CeIr₂B₂ (space group Fddd)
functional: r2SCAN
volume: 15.1 Å³/atom
measured: volume = 15.02 Å³/atom (diffraction)

AgSc₄InS₈ (space group F-43m)
functional: r2SCAN
calculated band gap: 0.73 eV

NaYSi₂N₄ (space group I-4)
functional: PBEsol ΔSCF, scaled to measurement
energy of Ce³⁺'s lowest 4f-5d absorption: 3.01 eV
energy of Ce³⁺'s 5d-4f emission: 2.87 eV

4H polytype of SiC containing 10^17.8 Al dopant atoms/cm³ after 2150 °C growth in a 10^−1 bar hydrogen ambient with anion share 1 followed by annealing at 1200 °C
functional: VASP (PBEsol with hybrid band edges)
remark: hydrogen from H2 or its compound with the anion, whichever gives it the lower chemical potential
log10 of the holes per cm³: 15.73
acceptor level: 0.354 eV
log10 of the compensating charge per cm³: 14.88
supersaturation: -1.80 eV